Computed values

Al3Mg [Cmmm, No. 65], V_{Mg}^{0}, 32-atom cell, Al-rich; DFT (PBE) (remark: doubtful: it includes the strain energy of another functional's geometry); defect formation energy: 0.74 eV
PtRuRe2Si2 [Pmn21, No. 31]; DFT (PBEsol); density of states within about 0.4 eV of the Fermi level: 0.554 states/eV per atom
Sn2InPd [P-3m1, No. 164], (11-20) slab, 4.5 Å film; PET-OMat-S (machine-learned potential); surface energy: 0.51 J/m2
TaZrC2 [R-3m, No. 166], V_{Ta}^{0}, 28-atom cell; DFT (PBE); density of states within about 0.4 eV of the Fermi level: 0.255 states/eV per atom
SnInAu [I4mm, No. 107]; PET-MAD-S 1.6 (machine-learned potential); volume: 23.0 Å³/atom
Lu2NbVO8 [I-4], Eu substituting for Lu (site 2 of 2), 1 in 4; hybrid DFT (HSE06); computed gap between filled and empty levels: 3.505 eV; net spin moment of the cell: 6 μB; largest spin moment on one atom: 5.895 μB
B1 ZrN; DFT (PBEsol); density of states within about 0.2 eV of the Fermi level: 0.322 states/eV per atom; mean Fermi velocity: 10.45 10⁵ m/s
GeSiO4 [C2, No. 5], Al_{Si}, 12.5% Al; DFT (PBE); net spin moment of the cell: 1 μB; largest spin moment on one atom: 0.148 μB
AlSb, V_{Sb}^{0} in a sheet, 36-atom cell; WC (remark: doubtful); work function: 4.03 eV
Cu5Ni2 [C2/m, No. 12]; DFT (PBE); shortest distance between two atoms: 2.513 Å
corundum-type In2O3 [R-3c, No. 167], (0001) slab, 9.8 Å film; HSE06@PBE; computed band gap: 2.80 eV; vs experimental value: bulk In2O3 (corundum (α), R-3c): optical gap = 3.7 eV
monoclinic InSe, two-dimensional structure, 4 layers; PBE+D3; computed band gap: 1.27 eV; vs experimental value: InSe (gamma, layered, R3m): optical gap = 1.9 eV (few layers, 2 layers, photoluminescence)